Computed values

Formula  Space group  expt.  Functional  Average volume per atom [Å^3/atom]
PtCoNiSi6  I4mm  -  MACE-MPA-0 (machine-learned potential)  14.2
BiPO4  Cmcm  BiPO4 (P21/m): volume = 13.44 Å³/atom (diffraction)  DFT-PBEsol  13.3